Simulation summary

According to PBEsol, TiSi5C6 [P3m1] has a volume of 10.8 Å³ per atom.

At the PBEsol level, HgTe [F-43m] shows a volume of 34.6 Å³ per atom. Experiment gives HgTe (F-43m) a volume of 33.70 Å³/atom (diffraction).